Calculated properties

| crystal | symmetry | case | method | computed electronic band gap [eV] | expt. |
|---|---|---|---|---|---|
| rhombohedral (H3O)2LiAl3F12 | R-3m | - | DD-r2SCANH | 14.16 | - |
| orthorhombic CaBiO2Cl | Pnma | NM calculation | r2SCAN+rVV10 | 3.90 | - |
| orthorhombic NaCa2TiO4 | Cmmm | - | DFT (r2SCAN) | 0.27 | - |
| K2BeSiO4 | I-4 | - | hybrid DFT (HSE06) | 6.64 | - |
| cubic U4Zn7Ga6 | Im-3m | - | DFT-PBE | 0.00 | - |
| trigonal NaPbLaF6 | P3 | - | DD-r2SCANH with spin-orbit coupling | 7.94 | - |
| tetragonal Ba3SrCa2Mo2O12 | P-4m2 | - | hybrid DFT (HSE06) | 3.44 | - |
| La2Mn2O3Se2 | I4/mmm | - | DFT-PBE | 0.46 | optical gap 1.56 eV (single crystal, dark exciton) |
| monoclinic BaCl2·2H2O | C2/c | - | hybrid DFT (HSE06) | 6.66 | - |
| tetragonal SrBiS2F | P4/nmm | - | hybrid DFT (HSE06) | 1.23 | optical gap 1.07 eV (at an unstated temperature, by optical absorption, on a powder) |
| ScPaF8 | P422 | - | hybrid DFT (HSE06) | 6.19 | - |
| cubic perovskite CsCaF3 | Pm-3m | - | hybrid DFT (HSE06) | 9.12 | - |
| orthorhombic NaCuTe | Pnma | - | DD-r2SCANH with spin-orbit coupling | 1.74 | - |
| (ClOF3)2(Cl2) | P-1 | - | hybrid DFT (HSE06) | 3.37 | - |
| LiCaH3 | Pnma | - | GW (G₀W₀@r2SCAN) | 5.10 | - |
| LaMnO4 | I41/a | - | DFT-PBE | 0.91 | - |
| cubic Ba2NiUO6 | Fm-3m | - | hybrid DFT (HSE06) | 3.36 | - |
| rhombohedral calcium hafnate | R3c | - | r2SCANh | 6.22 | - |
| KCuSiAs2 | I-4m2 | - | hybrid DFT (HSE06) | 0.00 | - |
| orthorhombic KIO | Cmcm | - | hybrid DFT (HSE06) | 2.62 | - |
| hexagonal CuReN2 | P-6m2 | - | hybrid DFT (HSE06) | 1.34 | - |
| trigonal CsBeVO4 | P-3m1 | - | r2SCAN+rVV10 | 3.58 | - |
| monoclinic SrPbO2 | C2/c | - | hybrid DFT (HSE06) | 2.24 | - |
| SrNbO2N | Pmc21 | - | r2SCANh | 2.63 | SrNbO2N (alloy, I4/mcm): band gap 1.9 eV (optical absorption edge) |
| orthorhombic As2P2Te | P212121 | - | DD-RSH-CAM with spin-orbit coupling | 1.65 | - |
| orthorhombic Mn3Fe2Se6 | Pmm2 | - | DFT (r2SCAN) | 0.93 | - |
| α-cesium lead chloride | - | - | HSEsol | 2.52 | - |
| K3In7Cl10 | P1 | - | r2SCAN+rVV10 | 1.92 | - |
| orthorhombic EuPdIn2 | Cmcm | - | DFT (r2SCAN) | 0.00 | - |
| hexagonal LuGaO2 | P63/mmc | - | hybrid DFT (HSE06) | 2.23 | - |
| monoclinic Ni2V4O13 | C2/m | - | r2SCAN+U | 0.96 | - |
| scheelite calcium tungstate | - | - | G0W0 with spin-orbit coupling | 6.52 | - |